Ga$_{2}$CO in P$\bar{6}$m2 by DFT-PBE → enthalpy of formation -0.35 eV/atom
Si5C3Ge2 in I-4m2, at 3 GPa by DFT-PBE → a-axis length 3.342 Å, c lattice constant 24.78 Å, ρ 3.861 g/cm^3, nearest-neighbor distance averaged over all atoms 2.048 Å
GaAl$_{3}$P$_{2}$As$_{2}$ in Pm, biaxially strained by -1% in the (001) plane by GFN1-xTB (tight binding) → E$_{strain}$ 1.815 meV per atom, avg. in-plane stress (+ = tension) -1.351 GPa
MnSb$_{2}$Se$_{4}$ in C2/m, spin-unpolarized by DFT-r2SCAN (remark: doubtful: it includes the strain energy of another functional's geometry) → energy relative to the FM-initialized state 2700 meV per Mn atom
Na$_{2}$FeO$_{4}$ (sodium ferrate) in Cmcm, biaxially strained by -1.6% in the (001) plane by DFT-PBE → largest single-site spin moment (m$_{max}$) 1.179 Bohr magnetons, E$_{strain}$ 1.335 meV per atom, avg. in-plane stress (+ = tension) -0.988 GPa
Mo4SSe5Te2 in P3m1, -0.8% biaxial strain in the (0001) plane by PBE+D3(BJ) → out-of-plane strain normal to (0001) 0.327 %
SrHg$_{2}$SnO$_{5}$ in P3m1 by MS2 (remark: doubtful) → density of electronic states g(E) within roughly 0.2 eV on either side of the Fermi level 0.071 states/eV per atom
NbP (niobium phosphide) in I4$_{1}$md by DFT-PBEsol → enthalpy of formation -1.10 eV/atom
Y$_{2}$Al$_{5}$BN$_{8}$ in P3m1 by DFT-HSE06 → theoretical lowest direct bandgap 3.170 eV
TaWCo$_{3}$Cu in R3m, biaxially strained by -0.5% in the (0001) plane by MACE-MPA-0 (machine-learned potential) → E$_{strain}$ 0.738 meV per atom, avg. in-plane stress (+ = tension) -1.946 GPa
GeBr$_{4}$ (germanium tetrabromide) in P$\bar{4}$3m by PET-OMat-S+D3(BJ) (machine-learned potential) → average volume per atom 36.1 A^3/atom [measured: GeBr4 (P21/c): volume 34.68 Å³/atom (93 K, diffraction)]
ordered Hf$_{0.25}$Zr$_{0.75}$O$_{2}$ in P$\bar{4}$m2, biaxially strained by -0.8% in the (110) plane by DFT-PBEsol → out-of-plane strain normal to (110) 0.324 %
CsRbPtI$_{6}$ in F$\bar{4}$3m, (111) in-plane biaxial strain of -2.4%, no out-of-plane cell relaxation by DFT-r2SCAN → E$_{strain}$ 4.936 meV per atom, avg. in-plane stress (+ = tension) -0.833 GPa
LiBS2 in P3m1, +2% uniaxial strain along [0001] by HSE06@PBE → theoretical band gap 1.68 eV
BiSbO$_{4}$ (bismuth antimonate) in Cmmm, +2.4% [010] uniaxial strain by DFT-PBE → longest Sb–X distance (X = first-shell neighbor) 2.103 Å, average lateral strain -0.223 %
BaSrPbSnO$_{6}$ in P3m1 by MACE-MPA-0 (machine-learned potential) → average volume per atom 19.4 A^3/atom